DFT results

hcp Ag in P63/mmc, (11-20) surface, 4.4 Å film; GGA-PBE; surface energy: 0.9 J/m2; vs expt.: Ag (Fm-3m): mean surface energy = 1.13 J/m²
ordered Ga0.5Al1.5S3(010) slab in Cm, 3.6 Å thick film; vdW-DF (remark: doubtful: it includes the strain energy of another functional's geometry); surface energy: 0.4 J/m2
ZnCd2Se3(100) slab in I-4m2, 8.5 Å thick film; GGA-PBEsol; electron affinity: 4.3 eV
TiGeSi(010) slab in Fdd2, 10.8 Å thick film; LDA; work function: 4.2 eV
4H-Ge(0001) slab, 6.7 Å thick hydrogen-passivated film; r²SCAN; surface energy relative to the bulk and H2 molecules: 0.282 J/m²
zinc-blende AlAs in F-43m, (110) surface, 14.2 Å film; HSE06@PBE; theoretical band gap: 1.5 eV; vs expt.: bulk AlAs (F-43m): band gap = 2.16 eV
Si2GeN4 in I-42d; RPBE (remark: doubtful: it includes the strain energy of another functional's geometry); energy of formation: -0.5 eV/atom
WMo3Se4Te4 in Imm2; HSE06@PBE; theoretical widest gap near the Fermi level: 1.120 eV; theoretical gap between filled and empty levels: 1.120 eV
SiS2 in P21/c; PBE+D3; volume: 23 Å³/atom; vs expt.: SiS2 (I-42d): volume = 21.34 Å³/atom (diffraction)
Fe2P-type BaCl2(10-10) slab, 20.8 Å thick film; TPSS; ionization energy: 6.9 eV
Tl2GeCl3I3 in R3m; LDA; volume: 30 Å³/atom
LiCl in Immm, neutral Cl interstitial, under +1.6% of biaxial strain in the (110) plane, 32-atom cell; HSE06@PBE; theoretical widest gap near the Fermi level: 4.483 eV; theoretical gap between filled and empty levels: 1.917 eV; net spin moment of the cell: 1 μB; largest spin moment on one atom: 0.211 μB; vs expt.: undoped LiCl (NaCl structure, Fm-3m): band gap = 9.5 eV (approximate value)
low cristobalite (SiO2), neutral H in an interstitial position, supercell of 24 atoms; GGA-PBEsol; net spin moment of the cell: 1 μB; largest spin moment on one atom: 0.756 μB
Ge2SiN4 in Cc; SevenNet-0 (machine-learned potential); bulk modulus: 204 GPa
α-Sn; SevenNet-l3i5 (machine-learned potential); bulk modulus: 27 GPa; vs expt.: bulk modulus = 43 GPa (diamond cubic (alpha))
Al2CuNi in P4/mmm; MACE-MPA-0 (machine-learned potential) (remark: without LO-TO splitting); top optical phonon: 328 cm-1
Y2O3(0001) slab in R-3c, 7.6 Å thick film; GGA-PBE; electron affinity: 1.4 eV; vs expt.: Y2O3 (Ia-3): electron affinity = 1.84 eV
B20 AlPd(001) slab, 7.4 Å thick film; GGA-PBE; work function: 4.4 eV
alpha-PtO2 in P-3m1, two-dimensional (2D) nanosheet, 4-layer slab; r²SCAN+D3(BJ); electron affinity: 5.6 eV
HfNb2CN2 in P-3m1; GGA-PBE; density of states within about 0.4 eV of the Fermi level: 0.359 states/eV per atom
HgPbSe2 in R3m, two-dimensional (2D) nanosheet, 1 ML; rev-vdW-DF2; theoretical band gap: 0.4 eV
beta-MnB; LDA; net moment: 1.0 μB/atom; vs expt.: net moment = 0.92 μB/atom (at 10 K, by vibrating-sample magnetometry, on a single crystal)
LaAs3O9 in C2221, neutral O-site vacancy (site 1 of 5), 26-atom cell, chemical potentials of the pure elements; SevenNet-l3i5+D3(BJ) (machine-learned potential); defect formation energy: 2.7 eV
tetrataenite (FeNi), (110) surface plane, 5.2 Å thick film; GGA-PBEsol; mean distance to the nearest neighbour: 2.444 Å; distance between the film's outermost nuclei: 3.470 Å; shortest distance between two atoms: 2.431 Å